First-principles data

With r²SCAN, we obtain for half-Heusler SnAuLu a bulk modulus B<sub>0</sub> of 96 GPa.
With LDA, we obtain for ordered InTe<sub>0.5</sub>Se<sub>0.5</sub> in P4/mmm a bulk modulus B<sub>0</sub> of 51 GPa.
With PET-OMAD-S (machine-learned potential), we obtain for AgCuAl3 in Cm a bulk modulus B<sub>0</sub> of 99 GPa.
Calculations on CoAlO<sub>3</sub> in Pm-3m with SevenNet-l3i5 (machine-learned potential) yield a bulk modulus B<sub>0</sub> of 214 GPa.
Calculations on niobium monoarsenide (NbAs) in I4<sub>1</sub>md (fixed NbP cell) with GGA-PBE yield a bulk modulus B<sub>0</sub> of 251 GPa. In the lab, NbAs (tetragonal, I41md) shows a bulk modulus of 180 GPa (high-pressure XRD).
With PET-OMat-S (machine-learned potential), we obtain for ordered Ge<sub>0.2</sub>Si<sub>0.8</sub>C in I-4m2 a bulk modulus B<sub>0</sub> of 199 GPa.
Calculations on wurtzite gallium(III) antimonide with GGA-PBEsol yield a bulk modulus B<sub>0</sub> of 46 GPa. When GaSb (F-43m) is measured, the bulk modulus is 56 GPa (polycrystal, 298 K).
With LDA, we obtain for Al2PAs in R3m a bulk modulus B<sub>0</sub> of 82 GPa.
Calculations on wurtzite aluminium arsenide in P6<sub>3</sub>mc with CHGNet 0.3.0 (machine-learned potential) yield a bulk modulus B<sub>0</sub> of 59 GPa. In experiments on AlAs (F-43m), the bulk modulus is 75.3 GPa.
With GGA-PBE, we obtain for MoSb in Pm-3m a bulk modulus B<sub>0</sub> of 161 GPa.
With r2SCAN+rVV10, we obtain for face-centered cubic ruthenium metal a bulk modulus B<sub>0</sub> of 342 GPa. When Ru (phase not stated) is measured, the bulk modulus is 314.7 GPa (single crystal, 73 K, Reuss value from single-crystal elastic constants).
Calculations on MoPtSe<sub>2</sub>Te<sub>2</sub> in P3m1 with PBE+D3(BJ) yield a bulk modulus B<sub>0</sub> of 47 GPa.
With MACE-MPA-0+D3(BJ) (machine-learned potential), we obtain for ordered In<sub>0.5</sub>Ga<sub>0.5</sub>Se<sub>0.5</sub>Te<sub>0.5</sub> in R3m a bulk modulus B<sub>0</sub> of 30 GPa.
With SevenNet-0+D3(BJ) (machine-learned potential), we obtain for ZrSiN<sub>2</sub>O in Cc a bulk modulus B<sub>0</sub> of 116 GPa.
Calculations on Ti<sub>2</sub>MoHfO<sub>8</sub> in P2 with PET-OMat-S (machine-learned potential) yield a bulk modulus B<sub>0</sub> of 176 GPa.
With GGA-PBEsol, we obtain for IrBi3 in Im-3 a bulk modulus B<sub>0</sub> of 86 GPa.
Calculations on ordered In<sub>0.5</sub>GaAl<sub>0.5</sub>O<sub>3</sub> in R3 with GGA-PBE yield a bulk modulus B<sub>0</sub> of 187 GPa.
Calculations on WHfSe<sub>4</sub> in Pc with PET-MAD-S 1.6 (machine-learned potential) yield a bulk modulus B<sub>0</sub> of 95 GPa.
Calculations on PbCdLi<sub>2</sub> in Fm-3m with GGA-PBE yield a bulk modulus B<sub>0</sub> of 31 GPa.
With EAM (force field), we obtain for CoPtCuNi in P4mm a bulk modulus B<sub>0</sub> of 167 GPa.
With MACE-MPA-0 (machine-learned potential), we obtain for CdZn3O4 in Amm2 a bulk modulus B<sub>0</sub> of 104 GPa.
With MACE-MPA-0 (machine-learned potential), we obtain for TiHf<sub>2</sub>CN<sub>2</sub> in I4mm a bulk modulus B<sub>0</sub> of 281 GPa.
With PET-OMAD-S (machine-learned potential), we obtain for ordered GeS<sub>0.25</sub>Se<sub>0.5</sub>Te<sub>0.25</sub> in C2/m a bulk modulus B<sub>0</sub> of 62 GPa.
Calculations on InCsS<sub>2</sub> in I4/mcm with MACE-MPA-0 (machine-learned potential) yield a bulk modulus B<sub>0</sub> of 20 GPa.
Calculations on In3ScN4 in Pm (on the lattice of In3AlN4) with GGA-PBEsol yield a bulk modulus B<sub>0</sub> of 189 GPa.
Calculations on WSeTe in P-6m2 with PBE+D3(BJ) yield a bulk modulus B<sub>0</sub> of 54 GPa.
With GFN1-xTB (tight binding), we obtain for ordered Al<sub>0.5</sub>Ga<sub>0.5</sub>P<sub>0.625</sub>As<sub>0.375</sub> in Cm a bulk modulus B<sub>0</sub> of 65 GPa.
Calculations on Ag6InSn in Pmm2 with PET-OMat-S (machine-learned potential) yield a bulk modulus B<sub>0</sub> of 70 GPa.
Calculations on C in Fd-3m with GGA-PBEsol yield a bulk modulus B<sub>0</sub> of 449 GPa. Experimentally, it has a bulk modulus of 442 GPa (diamond, isothermal).
With GGA-PBE, we obtain for zinc-blende Si<sub>0.5</sub>Ge<sub>0.5</sub> a bulk modulus B<sub>0</sub> of 74 GPa.
With GGA-PBEsol, we obtain for In<sub>3</sub>Na in Pm-3m a bulk modulus B<sub>0</sub> of 36 GPa.
With PBE+U, we obtain for nickel monoxide (NiO) in R-3m a bulk modulus B<sub>0</sub> of 200 GPa. As measured, it has a bulk modulus of 173.7 GPa (298 K, Voigt-Reuss-Hill average of measured pseudocubic elastic constants).